Computed values

With PBE, we obtain for Ti2TaNbRu4 in No. 47 a bulk modulus of 228 GPa.
Calculations on Ga2PAs in P-4m2 (on the lattice of Al2PAs) with SevenNet-l3i5+D3(BJ) (machine-learned potential) yield a bulk modulus of 72 GPa.
With PET-MAD-S 1.6 (machine-learned potential), we obtain for ZrP2S6 in Fdd2 a bulk modulus of 11 GPa.
With SevenNet-0 (machine-learned potential), we obtain for ZrCoNiSi2 in No. 119 a bulk modulus of 171 GPa.
With PET-MAD-S 1.6 (machine-learned potential), we obtain for cadmium oxide in No. 225 a bulk modulus of 148 GPa. In the lab, CdO (Fm-3m) shows a bulk modulus of 148 GPa (monteponite, 298 K, isothermal, K' fixed at 4).
With SevenNet-0 (machine-learned potential), we obtain for Rb4SnPtBr12 in No. 164 a bulk modulus of 10 GPa.
Calculations on Bi2O3 in Fd-3m with rev-vdW-DF2 yield a bulk modulus of 39 GPa. Experimentally, Bi2O3 (alpha, monoclinic, P21/c) has a bulk modulus of 85.4 GPa (powder, 300 K, high-pressure synchrotron XRD).
Calculations on Hg3S2Se in No. 5 with PBE+D3 yield a bulk modulus of 22 GPa.
With r2SCAN, we obtain for body-centered cubic vanadium a bulk modulus of 192 GPa. Experimentally, it has a bulk modulus of 156 GPa (polycrystal, 298 K).
With MACE-MPA-0+D3(BJ) (machine-learned potential), we obtain for ZrNiSn in F-43m (on the lattice of ZrPtSn) a bulk modulus of 70 GPa.
With PET-OMat-S (machine-learned potential), we obtain for YSc3InN5 in No. 160 a bulk modulus of 178 GPa.
With r2SCAN, we obtain for rhombohedral KAsF6 in R-3 a bulk modulus of 23 GPa.
Calculations on CuAu-ordered InGaSb2 in P-4m2 with MACE-MPA-0+D3(BJ) (machine-learned potential) yield a bulk modulus of 49 GPa.
Calculations on yttrium nitride in No. 194 (NiAs-type starting geometry) with r²SCAN+rVV10 yield a bulk modulus of 160 GPa.
Calculations on Pb3HfZrNbO9 in No. 156 with MACE-MPA-0 (machine-learned potential) yield a bulk modulus of 121 GPa.
With MACE-MPA-0 (machine-learned potential), we obtain for aluminum antimonide in No. 205 a bulk modulus of 49 GPa. In the lab, AlSb (F-43m) shows a bulk modulus of 59.2 GPa (298 K, adiabatic).